MoLa2O6 (space group P-31m) / vdW-DF-C09 / mean atomic volume: 14.5 Å³/atom; vs measured: MoLa2O6 (I-42m): volume = 14.85 Å³/atom (diffraction)
LuYLa2O6 (space group P2_1/c), +3% biaxial strain parallel to (001) / PBE / mean atomic volume: 15.6 Å³/atom